Ga2InSb3 (P3m1)
functional: DFT (r2SCAN)
theoretical band gap: 0.00 eV

trilithium arsenide (P6_3/mmc)
functional: vdW-DF2
volume: 17.1 Å³ per atom
expt.: volume = 16.27 Å³/atom (diffraction)

Pb2STe (C2)
functional: DFT (r2SCAN)
theoretical band gap: 0.60 eV

Au3Cu3Sn2 (P-6m2)
functional: DFT-PBEsol
density of states within about 0.2 eV of the Fermi level: 0.275 states/eV per atom

AgIn2N (P4/mmm)
functional: PET-OMat-S (machine-learned potential)
lowest optical phonon at the zone centre (negative if imaginary): -189.9 cm⁻¹

Al2PAs (P3m1)
functional: DFT (r2SCAN)
remark: doubtful
electron effective mass: 0.32 electron masses

Hf2SSe3, sheet, +6% biaxial strain in its plane
functional: HSE06@PBE
electron affinity: 4.48 eV

Sn3Ge (C2/m), ε_[100] = +1.5%, uniaxial
functional: DFT-PBEsol
theoretical band gap: 0.00 eV

VCrSe2 (C2/m), -1% (001) biaxial strain
functional: DFT-PBE
volume: 17.9 Å³ per atom

AgNdO2 (I4_1/amd)
functional: PBEsol+U
magnetic moment: 0.75 μB per atom

GeCN2O (P2_1)
functional: DFT-PBEsol
shortest distance from N to its first shell of neighbours: 1.444 Å
longest distance from N to its first shell of neighbours: 1.474 Å

SnGe2SiO8 (C2/m)
functional: DFT-PBEsol
theoretical band gap: 1.83 eV